Calculated properties

B6 Ba7 O18 Zr1 (R3̄) by r²SCAN+rVV10 -> ρ 4.92 g/cm^3, formation energy ΔEcp relative to the most competing phases -12 meV per atom, cohesive energy Ec 6.60 eV/atom
C6 Sc1 Ta3 Zr2 (C2/m) by r2SCAN -> net magnetic moment μ 0.00 Bohr magnetons per atom
Bi4 In1 Mg5 (P3̄m1), (0001) facet by r²SCAN+rVV10 -> work function φ 4.53 eV
wolframite-type indium vanadate by r²SCAN+rVV10 -> volume 10.9 Å^3/atom; vs lab value: InVO4 (Cmcm): volume = 13.53 Å³/atom (diffraction)
Ir1 O4 V1 (P2₁) by r²SCAN+U -> formation energy from the elements -1.73 eV/atom
perovskite potassium trifluorozincate (Pm3̄m) by PBEsol -> ρ 4.03 g/cm^3; vs lab value: density = 4.024 g/cm³ (cubic perovskite, 295 K, X-ray density)
orthorhombic cadmium tin nitride by r2SCAN -> elastic shear modulus 51 GPa, Young's modulus of elasticity 135 GPa
As1 Mg1 Tl1 (P2₁/m) by r2SCAN -> volume 25.6 Å^3/atom